Task: estimate the HSE06 result for ScGaAl2N4 [Pm] (+1.5% biaxial strain in the (010) plane).
Answer: calculated smallest valence-to-conduction band gap at the same k-point 4.500 eV

Task: estimate the PBEsol result for Zn4CdS5 [#119].
Answer: calculated band-gap energy 1.73 eV
Experiment gives Zn4CdS5 (alloy, F-43m) a band gap of 3.25 eV (film, 190 nm, optical absorption).

Q: What does PBEsol give for α-quartz silica [#154] (+2% (0001) biaxial strain)?
A: The elastic strain energy is 1.618 meV atom⁻¹ and the mean in-plane normal stress in the tension-positive convention is 1.380 GPa.

Task: estimate the PBEsol result for Ti2TaMoSe8 [#25] (+2.4% (010) biaxial strain).
Answer: density of states within about 0.4 eV of the Fermi energy 0.509 states/eV per atom

Q: What does HSE06 give for SrCaTi2O6 [#123] (keeping the BaCaTi2O6 lattice)?
A: The calculated smallest valence-to-conduction band gap at the same k-point is 3.298 eV.

Task: estimate the PBE result for MnGaSe2I [P2/m] (remark: not the ground state).
Answer: density of states within about 0.2 eV of the Fermi energy 0.292 states/eV per atom, electron spin polarization in an energy window around EF 13.70 % and largest atomic spin magnetic moment 4.086 μB

Task: estimate the LDA result for TiTa3Mo4 [Cmm2] (+1% biaxial strain in the (010) plane).
Answer: density of states within about 0.2 eV of the Fermi energy 0.935 states/eV per atom

Task: estimate the r²SCAN result for InBAlN3 [#4].
Answer: average electron effective mass 0.38 mₑ

Task: estimate the PBE+D3(BJ) result for WMoSSe3 [#156].
Answer: a 3.246 Å, unit cell dimension c 25.20 Å, D_calc 7.924 g/cm³, mean nearest-neighbor separation 2.490 Å, shortest bond length from S to its first coordination sphere 2.413 Å and distance from sulfur to the furthest atom in its first coordination sphere 2.419 Å

Task: estimate the LDA result for MnP-type nickel monosilicide [#62].
Answer: density of states within about 0.2 eV of the Fermi energy 0.289 states/eV per atom

Task: estimate the WC result for NbZr2O6 [#164].
Answer: average volume per atom 10.7 Å³ per atom

Task: estimate the PBE+D3(BJ) result for In3GaTe2Se2 [#156] (-1% (0001) biaxial strain).
Answer: average electron effective mass 0.07 mₑ